{"compound": "Pt4Ag4Mg3Pb", "space_group": "Pmm2, No. 25", "method": "MACE-MPA-0 (machine-learned potential)", "atomic volume [Å3/atom]": 19.0}
{"compound": "Ta9FeCoS6", "space_group": "P-6, No. 174", "method": "r2SCAN meta-GGA", "remark": "doubtful", "atomic volume [Å3/atom]": 17.8}
{"compound": "layered hexagonal ScN", "measured": "ScN (Fm-3m): volume 10.94 Å³/atom (diffraction)", "method": "PET-OMAD-S (machine-learned potential)", "atomic volume [Å3/atom]": 13.1}
{"compound": "NaGaTe2", "space_group": "I4/mcm, No. 140", "method": "r2SCAN meta-GGA", "atomic volume [Å3/atom]": 29.0}
{"compound": "Hf4ZrC4N", "space_group": "Imm2, No. 44", "method": "DFT (PBEsol)", "atomic volume [Å3/atom]": 12.2}
{"compound": "Si3Sn2Ge", "space_group": "Cm, No. 8", "method": "DFT (PBE)", "atomic volume [Å3/atom]": 26.1}
{"compound": "ReW2O9", "space_group": "P-3m1, No. 164", "method": "MACE-MPA-0 (machine-learned potential)", "atomic volume [Å3/atom]": 14.1}
{"compound": "In2PSb", "space_group": "R3m, No. 160", "method": "DFT (PBEsol)", "atomic volume [Å3/atom]": 29.6}
{"compound": "In3GaAs4", "space_group": "Amm2, No. 38", "method": "DFT (PBEsol)", "atomic volume [Å3/atom]": 26.8}
{"compound": "SnSb2Te4", "space_group": "R-3m, No. 166", "measured": "volume 31.94 Å³/atom (diffraction)", "method": "r2SCAN+rVV10", "atomic volume [Å3/atom]": 32.7}
{"compound": "SnSiS2Se2", "space_group": "C2, No. 5", "method": "MACE-MPA-0 (machine-learned potential)", "atomic volume [Å3/atom]": 28.2}
{"compound": "gamma′-TaCo3", "measured": "volume 12.36 Å³/atom (diffraction)", "method": "SevenNet-0 (machine-learned potential)", "atomic volume [Å3/atom]": 12.1}